With GW (G0W0 from r²SCAN), we obtain for TiHfCa₂O₆ (I4/m) a theoretical bandgap of 4.91 eV. Calculations on Ti2TaW5 (P42/mmc) with DFT (PBEsol) yield a theoretical bandgap of 0.00 eV. Calculations on MoZn₂O₄ (C2/c) (+2.4% strain applied along the [010] axis) with DFT-LDA yield a theoretical bandgap of 0.69 eV. Calculations on HfTiZr4Si4 (P4/m) (-2% biaxial strain in the (001) plane) with DFT (PBEsol) yield a theoretical bandgap of 0.00 eV. With rVV10, we obtain for Al₃Cr₄Nb (P4/mmm) a theoretical bandgap of 0.00 eV. Calculations on Al₃Cu₈CoTi₄ (P4/mmm) (-0.8% (001) biaxial strain) with HSE06 hybrid DFT yield a theoretical bandgap of 0.00 eV. With optB88-vdW, we obtain for Cu₂MgGeSe₄ (I-4) a theoretical bandgap of 0.38 eV. Calculations on Ga4P2AsSb (P3m1) with r²SCANh yield a theoretical bandgap of 0.42 eV. With optB88-vdW, we obtain for bcc Ta a theoretical bandgap of 0.00 eV. When it is measured, the band gap is 0 eV (a metal, no gap). With HSE06 hybrid DFT, we obtain for Al₂SrP₂ (P6₃/mmc) a theoretical bandgap of 0.71 eV. With OFR2, we obtain for Ga₃AlAu₂Cu₂Ta₁₆ (I422) (under 4.5 GPa) a theoretical bandgap of 0.00 eV. Calculations on Cu₂Mo₅Ru (P-6m2) with HSE06 hybrid DFT yield a theoretical bandgap of 0.00 eV.